Computed values

alpha-W2ZrO8
functional: HSE06
calculated min. direct gap: 5.28 eV
observed: band gap 4.0 eV

Bi2Tl5Cs(001) slab (Immm)
functional: r²SCAN
r2SCAN molecular adsorption energy of CH4: -0.08 eV

DyPt4P3 (P4/mmm)
functional: r²SCAN
ρ: 13.03 g/cm3
energy above the lowest-energy combination of other phases: 321 meV/atom
electronic DOS g(EF): 0.44 per eV per atom

rutile ZnF2(110) slab
functional: r²SCAN
surface energy: 0.6 J/m²

Sr2TeS (P4/mmm)
functional: r2SCAN+rVV10
mean atomic volume: 32 Å³/atom

Ag2HgSnTe2Se2 (C2)
functional: HSE06+D3
calculated min. direct gap: 0.50 eV
calculated band gap with SOC: 0.34 eV
ρ: 6.72 g/cm3
energy above the lowest-energy combination of other phases: 56 meV/atom

Zr3Mg2O8 (C2/m)
functional: HSE06
calculated min. direct gap: 5.61 eV

NiLaB3O7 (Cmme)
functional: r2SCAN+U
net magnetic moment μ: 0.0 μB/atom

Ba4Ta2O9 (P63/m), interstitial N
functional: r²SCAN
N-induced change in net cell magnetic moment (one atom added): 1 μB

Al5Zn2Ba (Immm)
functional: r²SCAN
square root of the Fermi-surface average of v_F²: 8.18 10⁵ m/s
intraband plasma frequency for a-axis polarisation: 5.87 eV
unscreened plasma frequency along b: 3.22 eV
ωp,c: 4.07 eV

IrSnO4 (P2_1/c), neutral V_O defect
functional: r²SCAN
vacancy-induced change in total magnetic moment: 0.00 μB

Ni40Si16C (C2/m), non-spin-polarized
functional: r²SCAN
enthalpy of formation: -0.4 eV atom⁻¹